Computed values

Stillinger-Weber (force field) run on Cd2Zn3SeTe4 in Imm2 finished: volume = 29 Å³/atom
DFT (PBEsol) run on CoPtW2 in Pmm2 finished: volume = 14 Å³/atom
PET-OMAD-S (machine-learned potential) run on L12 AuAg3 in Pm-3m finished: volume = 17 Å³/atom
DFT (PBEsol) run on triiron carbide (Fe3C) in Pnma, biaxial ε_∥ = -0.8%, (001) plane finished: volume = 9 Å³/atom; vs experiment: unstrained Fe3C (Pnma): volume 9.66 Å³/atom (60 K, diffraction)
DFT (LDA) run on CaCl2H2Rb2 in P4/mmm finished: volume = 27 Å³/atom
optB88-vdW run on 3R-tantalum disulphide finished: volume = 20 Å³/atom; vs experiment: TaS2 (Fmm2): volume 35.06 Å³/atom (diffraction)
rigid-ion Morse (force field) run on SnGeO4 in P2/c, +1% biaxial strain in the (001) plane finished: volume = 11 Å³/atom
DFT (PBE) run on AsEr4Ni in P4/mcc finished: volume = 24 Å³/atom
DFT (LDA) run on Mg5Pb in R32 finished: volume = 22 Å³/atom
DFT (PBE) run on BBaF10P in P-62m finished: volume = 16 Å³/atom
DFT (PBE) run on AsRh3Sn2V2 in Pbam finished: volume = 16 Å³/atom
MACE-MPA-0 (machine-learned potential) run on zirconium orthogermanate (ZrGeO4) in P2/c finished: volume = 13 Å³/atom; vs experiment: ZrGeO4 (I41/a): volume 10.41 Å³/atom (diffraction)